crystal; space group; case; method; remark; result; observed
InAs; P4/nmm; -; HSE06+D3(BJ); without LO-TO splitting; highest-frequency Γ mode without LO–TO splitting 198 1/cm; InAs (zinc blende, F-43m): highest zone-centre phonon = 217.3 cm⁻¹ (300 K, Raman)
zirconium germanate; I41/amd; -; PBEsol; -; V/N 11.7 Å³ per atom; ZrGeO4 (I41/a): volume = 10.41 Å³/atom (diffraction)
Ag2SiS2Te; Imm2; -; PET-OMat-S (machine-learned potential); -; "softest optical mode frequency at q = 0 (negative if unstable) 34.42 1/cm; κl,avg (300 K) 0.741 W m-1 K-1; isotopically pure lattice thermal conductivity κ_pure at 300 K, averaged over x, y and z 0.747 W m-1 K-1"; -
Ca3Al2Se6; R3; -; PBEsol; -; "elastic constant C33 53.02 GPa; elastic constant C44 10.99 GPa; Poisson's ratio (Hill) 0.300; polycrystalline P-wave velocity 3.275 km/s; isotropic aggregate VS 1.752 km/s; θD from elastic constants 192.6 K"; -
Fr5CuO2Te; P4/mmm; -1% biaxial strain parallel to (110); r2SCAN+D3(BJ)-ATM; -; V/N 39.2 Å³ per atom; -
InAl4Sb3As2; R3m; -; PBEsol; -; ΔEf -0.18 eV atom⁻¹; -
Ba2BiTaO6; C2/m; -; PBEsol; -; ΔEf -2.66 eV atom⁻¹; -
HfTi2Fe2OsAl6; Cm; -; r2SCAN; -; "ρ 7.241 g/cc; nearest-neighbor distance averaged over all atoms 2.583 Å; length of lattice vector a 14.27 Å; cell length b 4.297 Å; cell length c 6.103 Å; conventional unit-cell parameter β 115.2 °"; -
CsMgBeF5; P1; -; PBEsol; -; "isotropic shear modulus μ (Hill approximation) 7.01 GPa; E_Hill 17.80 GPa; Poisson's ratio (Hill) 0.270; polycrystalline P-wave velocity 2.743 km/s; isotropic aggregate VS 1.539 km/s"; -
CsVTe2; C2/c; -; PBEsol; -; magnetic moment per atom 0.13 μB per atom; -
cesium nitrate; Pmmn; -; LDA; -; "direction-averaged optical dielectric constant 2.523; polarization-averaged long-wavelength refractive index 1.588"; CsNO3 (hexagonal, P31): refractive index = 1.55
LiZrSe2; P-3m1; -1.5% uniaxial strain parallel to [0001]; HSE06; -; "density of states N(E) averaged over approximately EF ± 0.2 eV 0.350 states/eV per atom; avg. Fermi velocity vF 5.993 10⁵ m/s; strain energy Es 1.260 meV per atom; uniaxial stress σ (positive in tension) -1.384 GPa"; -